DFT results

## rock-salt CaSe (Fm-3m), at 4 GPa
GW (G0W0@PBE) results
computed energy gap: 3.33 eV
expt.: CaSe (NaCl type, Fm-3m) at ambient pressure: band gap 3.85 eV (single crystal, 2 K, indirect, X conduction band to Γ valence band)

## rock-salt HfN, -3.6% biaxial strain parallel to (110), zero out-of-plane strain
PET-OMAD-S (machine-learned potential) results
strain energy: 60.71 meV atom⁻¹
mean in-plane normal stress in the tension-positive convention: -26.59 GPa

## tetragonal AlBN2 (P-4m2)
MACE-MPA-0 (machine-learned potential) results
E_f: -1.06 eV per atom

## trigonal CsRbPdC2 (P3m1)
PET-OMAD-S (machine-learned potential) results
B_0: 33 GPa

## Al2BP3 (I-4m2), -0.5% uniaxial strain along [100]
PBEsol results
lowest Γ-point phonon frequency excluding acoustic modes (imaginary reported as negative): 117.2 1/cm
average lattice thermal conductivity at 300 K: 44.60 W/m-K
lattice thermal conductivity perpendicular to the c axis at 300 K: 49.93 W/m-K
Tr(κ_L)/3 at 300 K with zero isotopic mass variance: 44.95 W/m-K

## LiAlSi (F-43m), +1% biaxial strain in the (110) plane
LDA results
remark: without LO-TO splitting
highest Γ-point phonon frequency: 380 1/cm

## tetragonal ordered Sc0.25In0.25Al0.5N (P4mm), constrained to the ScGaAl2N4 lattice
PBEsol results
computed energy gap: 0.18 eV

## trigonal Nb2C (P-3m1)
PBE results
D(E) averaged from about 0.2 eV below to about 0.2 eV above E_F: 0.453 states/eV per atom
mean magnitude of the group velocity on the Fermi surface: 2.981 10⁵ m/s

## rock-salt NaBr (Fm-3m)
r2SCAN+D3(BJ) results
volume: 25.6 Å³/atom
expt.: volume 26.65 Å³/atom (305 K, diffraction)

## rhombohedral ordered Sc0.5Al0.5N (R3m), under uniaxial strain of +1.6% in the [1-100] direction
PBEsol on HSE06 bands + spin-orbit coupling results
spherically averaged electron mobility μ_n (300 K): 47.85 cm²/Vs
electron mobility along the stress direction at 300 K: 32.41 cm²/Vs
μ_n (⊥ stress, avg., 300 K): 55.57 cm²/Vs

## ε-ZrH2, under 16 GPa pressure
PBEsol results
volume change: -9.220 %

## rhombohedral Ca2N (R-3m)
PBEsol results
c13: 6.29 GPa
c33: 56.40 GPa
c44: 3.52 GPa
Voigt-Reuss-Hill Poisson ratio ν_VRH: 0.311

## Al2PAs (P3m1), +2.4% biaxial strain in the (11-20) plane
HSE06 results
computed E_g (direct): 2.545 eV

## face-centered cubic Ti, -0.8% isotropic strain within the (111) plane
LDA results
D(E) averaged from about 0.2 eV below to about 0.2 eV above E_F: 1.651 states/eV per atom
mean magnitude of the group velocity on the Fermi surface: 3.624 10⁵ m/s
direction-averaged Drude plasma frequency: 6.176 eV
ħω_p,ab: 6.160 eV
unscreened plasma frequency along c: 6.207 eV
(ρλ)_avg over directions: 5.106 10⁻¹⁶ Ω m²
expt.: unstrained Ti (P63/mmc): plasma energy 2.52 eV (Drude fit by eye to infrared optical constants)

## In2AlP2As (I-4m2)
LDA results
polycrystalline shear wave velocity: 2.775 km/s
Debye temperature derived from elastic moduli: 320.8 K

## Heusler ZrCu2Al (Fm-3m)
r2SCAN results
B_0: 141 GPa